Simulation summary

V6C3O in R3; PET-OMAD-S (machine-learned potential); K$_0$ 256 GPa
LaFe2Ga in P63/mmc, spins ferromagnetic; GGA-PBEsol; computed band-gap energy 0.00 eV
Hf2Zr2NbN5 in R-3m; rev-vdW-DF2 (remark: doubtful); DOS within ~0.2 eV of E$_F$ 0.370 states/eV per atom
Ca$_3$Sc$_3$Ge$_2$TaO$_{14}$ in P321, no. 150; r²SCAN; formation enthalpy -3.14 eV per atom
Ag8Sn2Sb in C2/m; MACE-MPA-0 (machine-learned potential); formation enthalpy 0.07 eV per atom
As$_3$N$_5$ in C2/c, no. 15, under 15 GPa; r²SCAN; harmonic average of the effective mass of holes over crystal directions 0.880 mₑ
SnGe$_2$SSe$_2$ in Imm2, no. 44; MACE-MPA-0 (machine-learned potential); atomic volume 24.3 Å³ per atom
V$_4$Mo$_3$Ru in P4/mmm, no. 123; r²SCAN; atomic volume 14.1 Å³ per atom
PtSnMoS$_6$ in P3m1, no. 156, keeping the PtSnMoSe$_6$ lattice; vdW-DF-C09; computed band-gap energy 0.00 eV
Cd$_3$Zn$_2$STe$_4$ in Cm, no. 8, under 2 GPa; GLLB-SC; computed band-gap energy 1.53 eV
LiYbMn$_2$P$_2$ in P$\bar{3}$m1, no. 164; r²SCAN (remark: not the ground state; doubtful); DOS within ~0.2 eV of E$_F$ 1.266 states/eV per atom; Voigt–Reuss–Hill shear modulus 82.84 GPa; VRH Young's modulus 202.8 GPa; c$_{11}$ 272.0 GPa; c$_{12}$ 99.90 GPa; c$_{13}$ 44.21 GPa
MgScNO in Pbcm; GGA-PBEsol; atomic volume 12.2 Å³ per atom
PbSnMgSe$_3$ in P2$_1$/m, no. 11; r²SCAN; CBM effective mass 0.29 mₑ
CdZn$_4$Se$_5$ in I$\bar{4}$m2, no. 119; PET-MAD-S 1.6 (machine-learned potential); formation enthalpy -0.84 eV per atom
MnSn$_2$ in I4/mcm, no. 140, +2.4% biaxial strain parallel to (110); PET-OMat-S (machine-learned potential); atomic volume 20.2 Å³ per atom [measured: unstrained MnSn2 (I4/mcm): volume 20.13 Å³/atom (diffraction)]
GeS$_2$ in I$\bar{4}$2d, no. 122, -1% biaxial strain parallel to (100); DD-RSH-CAM; computed smallest valence-to-conduction band gap at the same k-point 4.554 eV